First-principles data

Compound	Space group	Theory	Theoretical band gap [eV]	observed
ordered GeAs0.5P0.5	Pnma	hybrid DFT (HSE06)	0.38	-
Ag5PS4Cl2	Amm2	DD-r2SCANH with spin-orbit coupling	3.05	band gap = 2.71 eV (powder, UV-vis-NIR diffuse reflectance)